First-principles data

compound	space group	case	measured	method	remark	result
C2H8ClNOGe	P-1, #2	pressurized to 3 GPa	-	HSE06+D3	-	unit-cell edge length a 5.406 Å; b lattice parameter 6.043 Å; unit cell dimension c 8.416 Å; calculated density 2.188 g/cm³; mean NN distance 1.308 Å; smallest first-neighbour distance of hydrogen 1.086 Å
ordered Hf0.5Zr0.5B2	P6/mmm, #191	(10-10) biaxial strain, ε = -2%	-	PBEsol	-	computed bandgap energy 0.00 eV
La2CoCuO6	R-3, #148	-	-	v2-sregTM	-	largest atomic spin magnetic moment 0.718 μB
MnFePd2Ni4	P4/mmm, #123	(001) biaxial strain, ε = +1%	-	PBEsol	-	strain perpendicular to the (001) plane -1.152 %
orthorhombic ZnGeN2	Pna21	-	volume 11.40 Å³/atom (diffraction)	PBEsol	-	mean atomic volume 11.3 Å³ per atom
LiZrNiIn	P4/nmm, #129	-	-	SG4	-	mean atomic volume 16.5 Å³ per atom
Ta3MoN2	P3m1, #156	(0001) biaxial strain, ε = -1.5%	-	PBEsol	-	DOS within ~0.2 eV of E_F 0.496 states/eV per atom; E(ε) − E(0) 5.435 meV per atom; mean in-plane stress σ_∥ (positive = tensile) -4.309 GPa
ordered NiGe0.5Si0.5	P4/nmm, #129	-	-	r²SCAN	-	DOS within ~0.2 eV of E_F 0.283 states/eV per atom
W5MoN6	P3m1	-	-	rev-vdW-DF2	-	DOS within ~0.4 eV of E_F 0.671 states/eV per atom
Cd6Se5Te	P-3m1, #164	-	-	r²SCAN	-	DOS within ~0.4 eV of E_F 0.141 states/eV per atom
Ti2AlC MAX phase	P63/mmc, #194	under uniaxial strain of -2% in the [0001] direction	unstrained Ti2AlC (MAX phase, P63/mmc): band gap 0 eV (a metal, no gap)	HSE06	-	computed bandgap energy 0.00 eV
BiNiO3	R3c, #161	+2% [0001] uniaxial strain, lateral dimensions fixed	unstrained BiNiO3 (triclinic distorted perovskite, P-1): band gap 1.1 eV (powder, soft X-ray emission and absorption)	HSE06	-	computed bandgap energy 0.00 eV
β-ZrSi	-	under uniaxial strain of +1.5% in the [100] direction	unstrained ZrSi (Cmcm): volume 17.49 Å³/atom (diffraction)	HSE06	-	mean atomic volume 17.6 Å³ per atom
ordered InP0.875Sb0.125	P-4m2, #115	-	-	GFN1-xTB (tight binding)	without LO-TO splitting	ω_max(Γ) 341 cm-1
KTiSe2	C2/c, #15	-	-	LAK	-	magnetic moment 0.25 Bohr magnetons per atom
Cd3Sn2S3Te2	R3m	-	-	PBEsol	-	formation enthalpy -0.38 eV/atom
In2SSe2	R3m, #160	lattice fixed to that of Sb2SSe2	-	evGW@r2SCAN	-	computed bandgap energy 1.11 eV
PbAl2O4	P21/m	-	PbAl2O4 (P1): volume 14.14 Å³/atom (diffraction)	HSE06	-	mean atomic volume 11.9 Å³ per atom
C4H9NO4Se	Pc, #7	-	-	r2SCAN+D3(BJ)	-	harmonic mean of the directional hole effective masses 2.260 m_0
CrNi3	Pmmm	+1.5% biaxial strain in the (001) plane, other dimensions held	-	PBEsol	-	mean NN distance 2.424 Å; smallest first-neighbour distance of nickel 2.412 Å; largest Ni–ligand distance in the first coordination shell 2.497 Å
Cu6In2SnSb	P-6m2, #187	-	-	r²SCAN	-	mean atomic volume 17.1 Å³ per atom
CoNiIn12	I4/mmm, #139	(110) biaxial strain, ε = +0.75%	-	PBEsol	-	mean atomic volume 22.8 Å³ per atom
N2O	Pnma, #62	shear strain of +1.12% between the [001] and [100] directions	-	mTASK	doubtful: the result may have an error that comes from the set-up or the analysis	conduction-band effective mass 5.44 m_0
Na2Co2O3F2	C2, #5	-	-	PBE+U	-	unit-cell edge length a 11.22 Å; b lattice parameter 8.031 Å; unit cell dimension c 5.908 Å; β angle of the conventional unit cell 90.70 degrees